First-principles data

We ran r²SCAN+D4 on KDP-type ammonium dihydrogen arsenate and found that its length of lattice vector a is 7.571 Å and its cell parameter along the c axis is 7.673 Å. In the lab, it shows a = 7.698, c = 7.719 Å.

When Ni13Nd3B2 (P6/mmm) is calculated with r²SCAN+D3, the length of lattice vector a is 4.967 Å and the cell parameter along the c axis is 10.780 Å. In the lab, it shows a = 5.026, c = 10.959 Å (298 K).

When olivine lithium nickel phosphate is calculated with PBE+U, the length of lattice vector a is 10.207 Å, the lattice parameter b is 5.945 Å and the cell parameter along the c axis is 4.740 Å. As measured, LiNiPO4 (Pnma) has a = 10.032, b = 5.854, c = 4.677 Å (olivine, single crystal, 300 K, Pnma setting, diffraction, on the paper's own axes).

We ran GGA-PBEsol on Ruddlesden-Popper ZrBa2S4 and found that its length of lattice vector a is 4.927 Å and its cell parameter along the c axis is 15.568 Å. As measured, it has a = 4.854, c = 15.911 Å (single crystal, 100 K, single-crystal X-ray diffraction).

We ran revPBE on Cd4P2I3 (Pbca) and found that its length of lattice vector a is 12.946 Å, its lattice parameter b is 13.438 Å and its cell parameter along the c axis is 13.088 Å. Measurements on it find a = 12.654, b = 12.89, c = 12.725 Å (diffraction, on the paper's own axes).

We ran optB86b-vdW on zinc-blende copper(I) bromide and found that its length of lattice vector a is 5.664 Å. Experimentally, CuBr (F-43m) has a = 5.695 Å (experimental value quoted from Hull and Keen).

We ran r²SCAN+D4 on monoclinic lanthanum phosphate and found that its length of lattice vector a is 6.495 Å, its lattice parameter b is 7.073 Å, its cell parameter along the c axis is 8.279 Å and its lattice parameter β is 126.55 deg. Measurements on it find a = 6.839, b = 7.075, c = 6.508 Å (monazite, P21/n setting, powder XRD, on the paper's own axes).

When calcite-type gallium borate is calculated with MS2, the length of lattice vector a is 4.577 Å and the cell parameter along the c axis is 14.220 Å. Experimentally, GaBO3 (R-3c) has a = 4.566, c = 14.176 Å (single crystal, 100 K, single-crystal X-ray diffraction).

We ran BLYP on CaTe2O5 (P2_1/c) and found that its length of lattice vector a is 10.008 Å, its lattice parameter b is 6.083 Å, its cell parameter along the c axis is 11.223 Å and its lattice parameter β is 112.43 deg.

When Tl2Hg3Te4 (C2/c) is calculated with vdW-DF-cx, the length of lattice vector a is 12.550 Å, the lattice parameter b is 7.484 Å, the cell parameter along the c axis is 13.526 Å and the lattice parameter β is 117.71 deg.

We ran r²SCAN+D4 on tetragonal scheelite bismuth vanadate and found that its length of lattice vector a is 5.111 Å and its cell parameter along the c axis is 11.576 Å. When it is measured, a = 5.147, c = 11.722 Å (tetragonal scheelite type).

When KIO4 (I41/a) is calculated with r²SCAN+D3, the length of lattice vector a is 5.700 Å and the cell parameter along the c axis is 12.369 Å. Experimentally, it has a = 5.75, c = 12.63 Å (tetragonal).